Calculated properties

Hf$_{2}$SSe$_{3}$ (Pm) by r²SCAN+D3(BJ) → calculated E$_{g}$ 0.84 eV; vs observed: Hf2SSe3 (alloy, P-3m1): band gap 1.35 eV (300 K, optical absorption edge)
(1 0 0)-oriented indium monochloride surface (Cmcm), 4.3 Å thick layer by DFT-LDA → valence band maximum below the vacuum level 5.69 eV